DFT results

According to HSE06 hybrid DFT, Zr2CoNiBi2 (P-4m2) has a calculated energy band gap of 0.0 eV.

According to DFT (PBEsol), calcium dioxide (CaO2) (I4/mmm) (at a pressure of 12 GPa) has a mean atomic volume of 11 Å³/atom.

At the LAK level, Ti5Si (R32) (at a pressure of 5 GPa) shows a DOS near EF (about ±0.2 eV) of 0.697 states/eV per atom.

According to HISS, CaIrO3 (P6322) (+1.5% biaxial strain in the (0001) plane) has a calculated energy band gap of 0.0 eV. Experiment gives unstrained CaIrO3 (post-perovskite, Cmcm) a band gap of 0.34 eV (resistivity).

According to r2SCAN meta-GGA, C14H8O2 (P21/c) has a calculated lowest direct bandgap of 3.069 eV.

According to r2SCAN meta-GGA, CaY3Al8 (R3m) has a DOS near EF (about ±0.4 eV) of 0.497 states/eV per atom.

According to DFT (PBEsol), Sr2SnO4 (Cmce) has a cell parameter a of 5.715 Å, a lattice parameter b of 12.44 Å, a c lattice constant of 5.843 Å, a crystal density of 5.724 g cm⁻³ and a ⟨dNN⟩ of 2.155 Å.

According to MACE-MPA-0 (machine-learned potential), In2GaP2As (I4mm) has a mean atomic volume of 21 Å³/atom.

According to r2SCAN meta-GGA, Cu2SrSe2 (P-3m1) has a lowest Γ-point phonon frequency excluding acoustic modes (imaginary reported as negative) of 42.96 cm⁻¹.

At the rVV10 level, C4H9NO2Se (P-1) (+0.5% uniaxial strain along [010]) shows a mean atomic volume of 9 Å³/atom.

According to r2SCAN meta-GGA, Fe2Pt2Ni3 (Cmmm) (+1% uniaxial strain along [100], other dimensions held) has a magnetization M of 1.2 μB/atom.

At the DFT-LDA level, CaMnAsH (P4/nmm) (at a pressure of 10 GPa) shows a magnetization M of 0.4 μB/atom.